crystal; space group; case; measured; functional; remark; result
TaPbS2; P63/mmc; Ga substituting for Pb, 25% Ga; -; DFT (r2SCAN); -; electronic DOS in a window of about ±0.4 eV centered on the Fermi energy 0.319 states/eV per atom
tetragonal PbTiO₃; I4/mcm; -; PbTiO3 (P4mm): volume = 12.68 Å³/atom (298 K, diffraction); SevenNet-0 (machine-learned potential); -; average volume per atom 12.5 Å³/atom
trigonal GeSiCSn (11-20); P3m1; film 7.4 angstroms in thickness; -; DFT (r2SCAN); -; E_vac − E_VBM 4.73 eV
monoclinic HfZr₂MoC₄ (010); Cm; film 6.5 angstroms in thickness; -; DFT (PBE); -; surface energy σ 2.82 J/m²
CuSc; Cmcm; (010) surface, 19.8 Å film; -; DFT (PBEsol); -; electronic DOS in a window of about ±0.2 eV centered on the Fermi energy 0.893 states/eV per atom
ScBiSb₂Te₆; -; neutral Va_Te defect (site 2 of 6) in a sheet, 20 atoms per supercell; -; hybrid DFT (HSE06); doubtful; electron affinity χ 4.50 eV
tetragonal CrTiN₂ (110); P4/mmm; film 4.2 angstroms in thickness; -; DFT (PBEsol); -; calculated bandgap energy 0.00 eV
hexagonal Pd₂BiSb (11-20); P-6m2; film 4.2 angstroms in thickness; -; r²SCAN+rVV10; -; electron work function 4.11 eV
tetragonal GeO₂ (100); -; film 6.6 angstroms in thickness; -; PBE0@PBE; -; electron affinity χ 5.30 eV
orthorhombic NbPS; Immm; -; -; DFT (PBEsol); -; electronic DOS in a window of about ±0.4 eV centered on the Fermi energy 0.487 states/eV per atom
orthorhombic Si₂CGe (100); Pmn2₁; film 6.9 angstroms in thickness; -; DFT (PBE); -; electron affinity χ 4.44 eV
B20 NiSi (001); P2₁3; film 9.0 angstroms in thickness; -; DFT (PBE); -; surface energy σ 0.84 J/m²
monoclinic GaAlInP₂As; Cm; -; -; PBE+D3(BJ); doubtful: it includes the strain energy of another functional's geometry; E_f -0.36 eV/atom
cubic PtHgSn; F-43m; Ni_Pt defect, 1 out of 8; -; DFT (PBE); -; electronic DOS in a window of about ±0.4 eV centered on the Fermi energy 0.433 states/eV per atom
orthorhombic Ta₃N₅; Cmcm; -; formation enthalpy = -849.8 kJ/mol, or -1.101 eV/atom (powder, high-temperature oxide melt drop solution calorimetry); WC; -; E_f -1.42 eV/atom
β-Si₃N₄ (0001); -; film 7.3 angstroms in thickness; Si3N4 (phase not stated): mean surface energy = 1.8 J/m² (powder, clean, not oxidised); PET-OMat-S (machine-learned potential); -; surface energy σ 2.72 J/m²